DFT results

Q: What does revPBE+D3 give for frankdicksonite (barium fluoride) (remark: of the electrons alone, at long wavelengths)?
A: The n is 1.52 and the Δn is 0.000.
Measurements on it find a refractive index of 1.46 (at 588 nm).

Task: estimate the r2SCAN with spin-orbit coupling, by independent particles and with the shift to HSE06's gap, at long wavelengths result for alpha-bismuth triborate (at the r2SCAN geometry).
Answer: n 1.82 and Δn 0.130
When it is measured, the refractive index is 1.917 (single crystal, at 1064 nm, greatest principal value, 298 K).

Q: What does DFT (r2SCAN) give for rock-salt NaF (space group Fm-3m) (remark: of the electrons alone, at long wavelengths)?
A: The n is 1.34.
Experiment gives it a refractive index of 1.3 (at 589 nm).

Task: estimate the r2SCAN with independent particles and G0W0's gap, at 589 nm result for trigonal lithium niobate (at the r2SCAN geometry).
Answer: n 2.19 and Δn 0.101
Measurements on LiNbO3 (R3c) find a refractive index of 2.286 (trigonal, at 633 nm) and a size of the birefringence of 0.09 (single crystal, at 589 nm).

Task: estimate the hybrid DFT (HSE06) result for Ca1 O5 Te2 (space group P2_1/c) (remark: of the electrons alone, at long wavelengths).
Answer: n 1.81 and Δn 0.155

Q: What does r2SCAN+D3 give for potassium tantalate (space group Pm-3m) (remark: of the electrons alone, at long wavelengths)?
A: The n is 2.21 and the Δn is 0.000.
Experiment gives it a refractive index of 2.24 (cubic perovskite, at 633 nm, 298 K).

Q: What does RPBE give for orthorhombic GeS (space group Pnma) (remark: it relaxed far from the starting structure; of the electrons alone, at long wavelengths)?
A: The n is 2.24 and the Δn is 0.868.
When GeS (Pnma) is measured, the refractive index is 3.48 (at 589 nm).

Task: estimate the r2SCAN with independent particles and G0W0's gap, at long wavelengths result for t-zirconia (at the r2SCAN geometry).
Answer: n 2.13 and Δn 0.0985
Experiment gives ZrO2 (baddeleyite, P21/c) a size of the birefringence of 0.07 (greatest minus least index). Experiment gives ZrO2 (tetragonal, P42/nmc) a refractive index of 2.05 (film, visible region, approximate).

Q: What does DFT (r2SCAN) give for potassium chloride (geometry optimized at the r²SCAN+rVV10 level) (remark: of the electrons alone, at long wavelengths)?
A: The n is 1.51 and the Δn is 0.000.
As measured, it has a refractive index of 1.49 (at 1064 nm).

Q: What does PBE+D3 give for NiWO4 (space group P2/c) (remark: of the electrons alone, at long wavelengths)?
A: The n is 2.94 and the Δn is 0.205.

Q: What does RPBE give for strontium aluminum niobate (space group Fm-3m) (remark: of the electrons alone, at long wavelengths)?
A: The n is 2.14 and the Δn is 0.000.

Q: What does PBE+D3 give for SmNbO4 (space group C2/c) (remark: of the electrons alone, at long wavelengths)?
A: The n is 2.19 and the Δn is 0.117.

Task: estimate the hybrid DFT (HSE06) result for lithium manganese phosphate (space group Pnma) (at the r2SCAN geometry) (remark: on the structure from r²SCAN, of the electrons alone, at long wavelengths).
Answer: n 1.67 and Δn 0.0139
In experiments on LiMnPO4 (Pnma), the refractive index is 1.669 (lithiophilite, at 589 nm, least principal value) and the size of the birefringence is 0.014 (lithiophilite, at 589 nm, approximate maximum birefringence).

Task: estimate the BLYP result for Ba2TbNbO6 (space group I4/m) (remark: of the electrons alone, at long wavelengths).
Answer: n 2.17 and Δn 0.0163

Q: What does PBE0 give for rock-salt barium sulfide (remark: of the electrons alone, at long wavelengths)?
A: The n is 2.06 and the Δn is 0.000.
Experimentally, it has a refractive index of 2.155 (B1, rock salt, at 589 nm).

Task: estimate the HSE06+D3 result for cubic strontium titanate (space group Pm-3m) (remark: of the electrons alone, at long wavelengths).
Answer: n 2.25 and Δn 0.000
As measured, SrTiO3 (Pm-3m) has a refractive index of 2.4254 (at 560 nm, 293 K). As measured, SrTiO3 (phase not stated) has a size of the birefringence of 0.0024 (single crystal, fully 18O-substituted, approximate low-temperature maximum, under 1.40 kV/cm along [110], rotating analyzer).

Task: estimate the r2SCAN with independent particles and r2SCAN's gap, at 589 nm result for beryllium aluminum silicate (space group P6/mcc) (at the r2SCAN geometry).
Answer: n 1.58 and Δn 0.00272
When it is measured, the refractive index is 1.59 (beryl, single crystal, at 589 nm, red gem) and the size of the birefringence is 0.006 (beryl, aquamarine and emerald).

Q: What does PBE0 give for corundum-type Mg4Nb2O9 (remark: of the electrons alone, at long wavelengths)?
A: The n is 1.90 and the Δn is 0.0218.

Q: What does RPBE give for calcium oxide (remark: of the electrons alone, at long wavelengths)?
A: The n is 1.93 and the Δn is 0.000.
Measurements on it find a refractive index of 1.837 (cubic, 293 K).

Q: What does DFT (PBEsol) give for perovskite potassium magnesium fluoride (at the r2SCAN geometry) (remark: on the structure from r²SCAN, of the electrons alone, at long wavelengths)?
A: The n is 1.46 and the Δn is 0.000.
When it is measured, the refractive index is 1.392 (at 589 nm).

Task: estimate the PBE+D3 result for beta-gallium(II) sulfide (space group P6_3/mmc) (remark: of the electrons alone, at long wavelengths).
Answer: n 2.55 and Δn 0.300
Experimentally, it has a refractive index of 2.715 (at 633 nm).